orthorhombic CoNi$_2$RhAl$_4$ in Fmm2 / LDA / electronic DOS in a window of about ±0.4 eV centered on the Fermi energy 0.545 states/eV per atom / spin polarisation of the electronic states near the Fermi level -0.02 % / largest on-site spin moment 0.044 μB
rhombohedral ordered Mg$_{0.5}$Cd$_{0.5}$Sn$_{0.5}$Ge$_{0.5}$O$_3$ in R3 / PBEsol / length of lattice vector a 5.252 angstrom / cell length c 13.78 angstrom / mass per unit volume 6.418 g/cm³ / mean nearest-neighbour (NN) spacing 1.971 angstrom / shortest Cd–neighbor distance in the first coordination shell 2.167 angstrom / maximum first-shell bond length around cadmium 2.167 angstrom
tetragonal ordered MgSn$_{0.5}$Si$_{0.5}$N$_2$ in I-4, (001) biaxial strain, ε = +3% / PBEsol / length of lattice vector a 4.852 angstrom / cell length c 8.402 angstrom / mass per unit volume 4.221 g/cm³ / mean nearest-neighbour (NN) spacing 1.896 angstrom / shortest Mg–neighbor distance in the first coordination shell 2.092 angstrom / maximum first-shell bond length around magnesium 2.151 angstrom
tetragonal ordered ZnS$_{0.5}$Se$_{0.5}$ in P4/nmm / r2SCAN / electronic DOS in a window of about ±0.2 eV centered on the Fermi energy 0.156 states/eV per atom
monoclinic LaBa$_2$TaO$_6$ in C2/m, lattice fixed to that of LaPb$_2$TaO$_6$ / HSE06@PBE / calculated energy band gap 5.18 eV
trigonal ordered Mg$_{0.5}$Zn$_{0.5}$O in P3m1, (0001)-plane biaxial strain: +3%, cell clamped out of plane / PBEsol (remark: without LO-TO splitting) / highest Γ-point phonon frequency 491 cm^-1
WTe$_2$, isolated sheet, both in-plane lattice constants changed by -0.8% / PBEsol / vacuum work function 4.37 eV
As2S3, sheet / HSE06@PBE / calculated minimum direct band gap 3.136 eV
HgMg3S2Se2 in P3m1 / PBEsol / mean atomic volume 25.0 Å3/atom
hexagonal AlCo$_6$P$_4$ in P-6m2 / SCAN / calculated energy band gap 0.00 eV
tetragonal Al$_2$O$_2$Se in I4/mmm / LDA (remark: without LO-TO splitting) / highest Γ-point phonon frequency 738 cm^-1
tetragonal Ba$_2$CaTi$_3$O$_9$ in P4/mmm, lattice fixed to that of Ba$_2$SrTi$_3$O$_9$ / B3LYP / calculated minimum direct band gap 3.763 eV
cubic perovskite KZnF$_3$, -0.75% uniaxial strain parallel to [001] / rSCAN / electron band mass 0.46 m₀
trigonal Ga$_2$AlN$_3$ in P-3m1, lattice fixed to that of Sc$_2$AlN$_3$ / PET-OMat-S (machine-learned potential) / B$_0$ 123 GPa
anti-K2NiF4-type Ba$_4$As$_2$O, (100)-plane biaxial strain: +2.4%, cell clamped out of plane / PBEsol+D3 / electron band mass 0.22 m₀
monoclinic NbAsI in Cm, -1.5% uniaxial strain parallel to [100] / PBE / mean atomic volume 25.9 Å3/atom
orthorhombic ordered Zr$_{0.5}$Ti$_{0.5}$VSi$_2$ in Pmmm / PET-MAD-S 1.6 (machine-learned potential) / modulus of rigidity (Hill average) 34.50 GPa / VRH Young's modulus 95.37 GPa
hexagonal Sn$_3$Sb$_4$ in P6$_3$/m / PBE / mean atomic volume 40.0 Å3/atom
Fe3Rh in Fm-3m / WC / net spin moment 2.22 μ_B/atom [experiment: Fe0.75Rh0.25 (alloy): saturation moment per atom 2.39 μB (0 K)]
monoclinic YSc$_4$In$_3$N$_8$ in Pm, (001) biaxial strain, ε = -1% / PBEsol / mean atomic volume 11.9 Å3/atom
rhombohedral HfMoCN in R3m / vdW-DF-cx / electronic DOS in a window of about ±0.2 eV centered on the Fermi energy 0.390 states/eV per atom / mean Fermi speed 5.065 10⁵ m/s
tetragonal Ba$_2$RuTaO$_6$ in P4/mmm / MACE-MPA-0 (machine-learned potential) (remark: without LO-TO splitting) / highest Γ-point phonon frequency 615 cm^-1
orthorhombic CoNi$_3$Si$_8$ in Cmmm, (001) biaxial strain, ε = +1% / WC / mean atomic volume 13.1 Å3/atom
monoclinic CuBiCl$_4$ in C2/m / PBE+D3(BJ) / length of lattice vector a 11.91 angstrom / lattice constant b 3.826 angstrom / cell length c 6.697 angstrom / mass per unit volume 4.540 g/cm³ / mean nearest-neighbour (NN) spacing 2.622 angstrom / conventional unit cell angle β 96.72 °
ZrSeS in P3m1, on the lattice of SnSeS / r2SCAN / calculated minimum direct band gap 1.541 eV
rhombohedral ScInGa$_2$O$_6$ in R3, (0001)-plane biaxial strain: +2.4%, cell clamped out of plane / PBE / static relative permittivity 21.4
trigonal MnFePtPd$_9$ in P3m1 / PET-OMat-S (machine-learned potential) / lowest ω$_{opt}$(Γ) (< 0 if imaginary) 67.72 cm^-1
BaLaBiCl8 in C2 / PBEsol / length of lattice vector a 8.594 angstrom / lattice constant b 12.60 angstrom / cell length c 5.367 angstrom / mass per unit volume 4.517 g/cm³ / mean nearest-neighbour (NN) spacing 2.859 angstrom / conventional unit cell angle β 103.4 °
Ru3Co5 in Pmm2, +1.5% biaxial strain in the (010) plane / PBE / electronic DOS in a window of about ±0.2 eV centered on the Fermi energy 1.530 states/eV per atom
RuFe2Pt in P4/mmm, +1.6% uniaxial strain along [110] / PBEsol / average transverse strain -0.406 %
Mg5Ge3O8 in Cm, at 1 GPa / HSE06@PBE / calculated energy band gap 1.94 eV
rhombohedral NaBe$_2$BO$_3$F$_2$ in R32, P = 5 GPa / PBEsol / mean atomic volume 8.7 Å3/atom [experiment: NaBe2BO3F2 (C2) at ambient pressure: volume 10.66 Å³/atom (diffraction)]